{"compound": "CdZnSeTe", "space_group": "P3m1", "method": "PBE", "remark": "without LO-TO splitting", "highest phonon wavenumber at q = 0 (without LO–TO splitting) [cm^-1]": 183}
{"compound": "Ir3CuAl12", "space_group": "Pmm2", "system": "at 5 GPa", "method": "r2SCAN", "theoretical Eg [eV]": 0.0}
{"compound": "low quartz (SiO2)", "method": "r2SCAN", "remark": "doubtful: it includes the strain energy of another functional's geometry", "relative energy E_rel (reference: Cmcm structure) [meV atom⁻¹]": -25.61}
{"compound": "SrSnSe2Te", "space_group": "R3m", "method": "rVV10", "density [g cm⁻³]": 5.266, "mean nearest-neighbour (NN) spacing [Å]": 3.030, "cell parameter a [Å]": 4.376, "cell length c [Å]": 28.05, "average nearest-neighbor distance at the 3-coordinate Sr site [Å]": 3.027}
{"compound": "GeSb2S2Te2", "system": "nanosheet, -1.6% biaxial strain in its plane", "method": "rVV10", "lowest zone-center optical phonon frequency (negative if imaginary) [cm^-1]": 32.76}
{"compound": "Ca3NiTa2O9", "space_group": "P-3m1", "method": "r2SCAN", "largest atomic spin magnetic moment [Bohr magnetons]": 1.690}
{"compound": "MgZn3O4", "space_group": "Pmm2", "method": "LDA (VWN)", "remark": "doubtful", "directional harmonic mean hole mass ⟨1/mh*⟩⁻¹ [m0]": 0.575}
{"compound": "Hf5ZrN6", "space_group": "P-6m2", "system": "-3% biaxial strain in the (0001) plane", "method": "PET-MAD-S 1.6 (machine-learned potential)", "volume per atom [Å³ per atom]": 11}
{"compound": "Ti3Se2Te4", "space_group": "P3m1", "system": "+4.5% uniaxial strain along [11-20]", "method": "PBE+D3(BJ)", "average DOS within approximately ±0.2 eV of the Fermi level [states/eV per atom]": 0.445, "strain energy [meV atom⁻¹]": 11.23, "σ_uniaxial (tensile > 0) [GPa]": 3.432}
{"compound": "WMoSe4", "system": "nanosheet, +2% biaxial strain in its plane", "method": "PBEsol", "lowest zone-center optical phonon frequency (negative if imaginary) [cm^-1]": 97.91}
{"compound": "NbMo3", "space_group": "P4/mmm", "method": "LDA (VWN)", "average DOS within approximately ±0.2 eV of the Fermi level [states/eV per atom]": 0.501, "mean Fermi velocity ⟨vF⟩ [10⁵ m/s]": 7.271}
{"compound": "CdS", "space_group": "P63mc", "system": "on the lattice of CdSe", "method": "PBE", "directional harmonic mean hole mass ⟨1/mh*⟩⁻¹ [m0]": 0.266, "GH [GPa]": 17.91, "Hill Young's modulus EH [GPa]": 44.07, "stiffness matrix element C11 [GPa]": 52.88, "stiffness matrix element C12 [GPa]": 17.02, "measured": "unstrained CdS (P63mc): shear modulus 15 GPa, Young's modulus 45 GPa, C11 90.7 GPa; unstrained CdS (wurtzite, P63mc): hole mass 0.8 m_e, C12 52.08 GPa (single crystal, 300 K, adiabatic)"}
{"compound": "paraelectric LiNbO3", "space_group": "R-3c", "system": "-1.5% biaxial strain in the (0001) plane", "method": "rev-vdW-DF2", "volume per atom [Å³ per atom]": 11, "measured": "unstrained LiNbO3 (R-3c): volume 10.29 Å³/atom (diffraction)"}
{"compound": "InGaAl2S6", "space_group": "Cm", "method": "MACE-MPA-0 (machine-learned potential)", "formation enthalpy [eV/atom]": -0.8}
{"compound": "CuSe", "space_group": "F-43m", "method": "PET-MAD-S 1.6 (machine-learned potential)", "remark": "without LO-TO splitting", "highest phonon wavenumber at q = 0 (without LO–TO splitting) [cm^-1]": 221, "measured": "CuSe (hexagonal CuSe, P63/mmc): highest zone-centre phonon 262 cm⁻¹ (powder, micro-Raman spectroscopy)"}
{"compound": "Al2InN3", "space_group": "Immm", "method": "PBEsol", "Debye temperature (elastic) [K]": 761.2}
{"compound": "PdNi5", "space_group": "R32", "system": "spins ferromagnetic", "method": "PBEsol", "degree of spin polarisation around EF [%]": -74.05, "largest atomic spin magnetic moment [Bohr magnetons]": 0.760}
{"compound": "Zr3Ge3N8", "space_group": "Imm2", "method": "PBEsol", "conduction-band effective mass [m0]": 0.26}
{"compound": "Si3CGe2", "space_group": "Cm", "system": "+1% biaxial strain in the (010) plane", "method": "PBEsol", "volume per atom [Å³ per atom]": 17}
{"compound": "HfZr", "space_group": "P-6m2", "system": "+3% biaxial strain in the (0001) plane", "method": "PBEsol", "cell parameter a [Å]": 3.264, "cell length c [Å]": 4.954, "density [g cm⁻³]": 9.797, "mean nearest-neighbour (NN) spacing [Å]": 3.112, "d_min(Zr–first shell) [Å]": 3.112, "longest Zr bond length in the first coordination shell [Å]": 3.264}
{"compound": "IrNi7Ge2Si6", "space_group": "Pm", "method": "PBEsol", "remark": "doubtful: it includes the strain energy of another functional's geometry", "formation enthalpy [eV/atom]": -0.5}
{"compound": "KNa2AgO2", "space_group": "I4mm", "method": "PBEsol", "GH [GPa]": 7.33, "Hill Young's modulus EH [GPa]": 20.74, "stiffness matrix element C11 [GPa]": 70.41, "stiffness matrix element C12 [GPa]": 13.35, "stiffness matrix element C13 [GPa]": 33.97}
{"compound": "PtCoSi2", "space_group": "Pmc21", "system": "+1.2% uniaxial strain along [100]", "method": "r2SCAN", "theoretical Eg [eV]": 0.0}
{"compound": "BaLaGaO4", "space_group": "I4mm", "method": "PBE", "formation enthalpy [eV/atom]": -2.6}